Computed values

formula; symmetry; case; experiment; functional; remark; result
NiTe; R-3m; (0001) surface; -; r²SCAN; -; "Ead of O using r²SCAN 2.27 eV; *OOH adsorption energy ΔE from r2SCAN 4.47 eV; E_ads(O) − E_ads(OOH) (r²SCAN) -2.19 eV"
Na5Hg2; Ibam; -; -; r²SCAN; -; "rigidity modulus 6 GPa; Young's modulus E 16 GPa"
cubic Ti-Hg-Tl compound Ti6HgTl; Pm-3; -; -; r²SCAN; -; bulk modulus B0 116 GPa
Tl3GeF7; P4/mbm; -; -; HSE06; -; calculated VBM–CBM gap 4.67 eV
tetragonal niobium silicide (Nb5Si3); I4/mcm; (1 1 1)-oriented surface; -; PBEsol; -; specific surface energy 2.82 J/m²
triclinic BLaN2; P-1; -; -; HSE06; -; calculated minimum direct energy gap 3.42 eV
cubic scandium indium sulfide (Sc2InS4); Fd-3m; (1 1 1)-oriented surface; -; r²SCAN; -; specific surface energy 0.47 J/m²
orthorhombic Ga2PbSe2Te2; Pccn; nonmagnetic calculation; -; HSEsol; -; ΔHf -0.54 eV/atom
cubic sodium tin selenide (Na2Sn2Se3); I213; (1 1 0)-oriented surface; -; r2SCAN+rVV10; -; specific surface energy 0.40 J/m²
orthorhombic Sc-Ni-In-Sn compound Sc2NiIn2Sn4; Cmmm; -; -; r2SCAN+rVV10; -; "rigidity modulus 42 GPa; Young's modulus E 106 GPa"
monoclinic Cu16HfS32Si7Zn8; Cm; -; -; r2SCANh; -; calculated VBM–CBM gap 2.53 eV
orthorhombic GeSi2V5(1 3 3) surface; Fmmm; -; -; r²SCAN; -; specific surface energy 2.43 J/m²
catangasite (Ca3Ga3O14Si2Ta); -; -; -; HSE06 (on a learned potential's structures, which DFT didn't relax again where its forces were small, with any size correction from that potential's own relaxations, and in HSE06's lattice); -; 3D migration barrier of interstitial H (HSE06) 1.082 eV
YMgCo2Ni2; Imm2; -; -; r²SCAN; -; calculated VBM–CBM gap 0.00 eV
hexagonal titanium molybdenum nitride (TiMoN2); P63/mmc; nonmagnetic calculation; -; r²SCAN; -; cell volume per atom 9.7 Å^3/atom
monoclinic cadmium zinc oxide (Cd5ZnO6); C2/m; interstitial Na; -; a hydrogen-like model (on r2SCAN's band mass); a hydrogen-like estimate; "donor transition level below the conduction band minimum 0.00 eV; depth of the defect's deepest level from the nearer band edge 0.00 eV"
pyrochlore Ge2O7Y2; -; Ir on the Ge site; -; r2SCAN, against HSE06's band edges; -; "donor transition level below the conduction band minimum 2.84 eV; acceptor level above the VBM 3.24 eV; depth of the defect's deepest level from the nearer band edge 2.35 eV"
La3BeSi3; Imm2; -; -; r²SCAN; the magnetic order is undecided; "largest atomic magnetic moment 0.22 μ_B; saturation magnetisation μ_0M_s 0.00 T; spin polarization ratio at the Fermi energy (absolute value) 0.00 %; min(E_non-FM) − EFM -4 meV per magnetic atom"
monoclinic sodium bismuth oxide (NaBiO2); C2/c; -; -; r2SCAN+rVV10; -; calculated VBM–CBM gap 1.37 eV
orthorhombic Y-Ni-Pb compound YNiPb; Pnma; -; -; r²SCAN; another defect is cheaper; lowest antisite pair formation energy 1.82 eV
tetragonal HfSeSi; P4/nmm; -; -; r²SCAN; -; "elongation of the equilibrium crystal habit 1; Wulff shape flatness 16.073; area fraction of the dominant facet family in the Wulff shape 89 %; sphericity of the Wulff shape 0.34"
monoclinic thallium copper selenide (TlCu3Se2); C2/m; -; -; r²SCAN; -; ΔHf -0.24 eV/atom
YHfZr2N4; R3m; -; -; r²SCAN; -; cell volume per atom 12.5 Å^3/atom
monoclinic sodium indium sulfide (Na5InS4); P21/m; (1 0 -1)-oriented surface; -; r²SCAN; -; ionization potential 4.38 eV
tetragonal bismuth gallium sulfide (BiGa2S4); P4/nnc; -; -; DD-r2SCANH with spin-orbit coupling; -; calculated VBM–CBM gap 2.76 eV
Ca2GaSnN; P21/m; (001) surface; -; r2SCAN+rVV10; -; specific surface energy 0.72 J/m²
α-Bi2O7Sn2; Cc; -; Bi2O7Sn2 (phase not stated): optical gap 2.75 eV (Tauc plot, hydrothermal powder, UV-vis diffuse reflectance); r²SCAN; -; calculated VBM–CBM gap 3.10 eV
perovskite IrO3Sr(1 0 0) surface; Pnma; -; IrO3Sr (orthorhombic perovskite, Pnma): work function 5.3 eV (film, XPS secondary electron cut-off); r²SCAN; -; work function φ 5.16 eV
orthorhombic Ag2GeSTe2; Cmc21; interstitial Na; -; r2SCAN+rVV10, against HSE06's band edges; -; "donor transition level below the conduction band minimum 0.35 eV; acceptor level above the VBM 0.33 eV; depth of the defect's deepest level from the nearer band edge 0.33 eV"
hexagonal Ta-Rh-Al compound Ta2RhAl3; P63/mmc; -; -; r²SCAN; -; "rigidity modulus 116 GPa; Young's modulus E 289 GPa"
cubic zinc nitride (Zn3N2); Ia-3; neutral Zn vacancy; -; r²SCAN; -; ΔM_tot per vacancy 0.00 μ_B
monoclinic tantalum vanadium carbide (Ta2V3C4); C2/m; interstitial P; -; r²SCAN; with one C atom pushed out of its site, with the framework broken; binding energy (BE) of one additional P atom -1.45 eV